Simulation summary

Formula  Symmetry  Functional  Remark  Result  experiment
chalcopyrite GaAgS2  I-42d, no. 122  vdW-DF2  without LO-TO splitting  highest zone-center phonon 304 cm-1  highest zone-centre phonon 368.3 cm⁻¹ (E(TO) mode)
graphite (C)  P6_3/mmc, no. 194  BLYP  it relaxed far from the starting structure  volume 20 Å³/atom  volume 8.82 Å³/atom (diffraction)
matlockite-type BiOI  -  revPBE  it relaxed far from the starting structure  lattice constant a 4.061 Å; lattice constant c 12.343 Å  a = 3.999, c = 9.167 Å (powder XRD)
rock-salt YbS  Fm-3m  vdW-DF2  -  volume 24 Å³/atom  volume 22.87 Å³/atom (diffraction)
rhombohedral Al2Li3  R-3m, no. 166  vdW-DF2  -  volume 16 Å³/atom  -
triclinic K2Mn(SO4)2·2H2O  P-1, no. 2  revTPSS  -  calculated least direct gap 3.09 eV  -
YAB (YAl3(BO3)4)  R32  MS2  -  bulk modulus 203 GPa  -
HgF  I4/mmm  OFR2  -  formation energy -1.2 eV/atom  formation enthalpy -485.34 kJ/mol for Hg2F2 (298 K)
zinc blende GaN  -  r²SCAN  -  cohesive energy 4.46 eV per atom  GaN (P63mc): cohesive energy 4.48 eV per atom (printed per chemical bond, four bonds per atom pair)
C14 Fe2Nb  -  LDA  -  volume 12 Å³/atom  -
tetragonal LiOH  P4/nmm, no. 129  B3LYP  -  calculated least direct gap 5.98 eV  -
tetragonal TbB4  P4/mbm, no. 127  AM05  -  lattice constant a 7.067 Å; lattice constant c 3.993 Å  a = 7.118, c = 4.029 Å (tetragonal)